Calculated properties

Task: estimate the PET-OMat-S (machine-learned potential) result for GeBi2Se2Te2 (R-3m).
Answer: bulk modulus 49 GPa

As measured, CaTiO3 (Pnma) has a volume of 11.18 Å³/atom (298 K, diffraction).
Q: What does rigid-ion Morse (force field) give for orthorhombic calcium titanium oxide?
A: The volume is 11.2 Å³/atom.

Q: What does BLYP give for Ga at the Ge position (Ga$_{Ge}$) (site 2 of 2) in ZrHfGe$_{2}$O$_{8}$ (I$\bar{4}$) (doped with 12.5% gallium)?
A: The net spin moment of the cell is 1 μB and the largest spin moment on one atom is 0.108 μB.

Q: What does GGA-PBE give for a (010)-oriented surface of TiZrSi$_{4}$ (Amm2) (7.2-Å-thick slab)?
A: The density of states within about 0.2 eV of the Fermi level is 0.646 states/eV per atom.

Task: estimate the GGA-PBE result for the (10-10) surface of CoMn (R-3m) (5.6 Å film) (remark: doubtful).
Answer: density of states within about 0.2 eV of the Fermi level 1.999 states/eV per atom

Task: estimate the GGA-PBE result for the (10-10) surface of NiAs-type PtSb (P63/mmc) (14.6 Å film).
Answer: mean distance to the nearest neighbour 2.755 Å, distance between the film's outermost nuclei 13.07 Å and shortest distance between two atoms 2.733 Å

Task: estimate the GGA-PBE result for a (001)-oriented surface of C54 titanium disilicide (Fddd) (4.2-Å-thick slab).
Answer: density of states within about 0.2 eV of the Fermi level 0.804 states/eV per atom

Task: estimate the PET-OMat-S+D3(BJ) (machine-learned potential) result for Pb2Mg4I11Br (Pm).
Answer: bulk modulus 16 GPa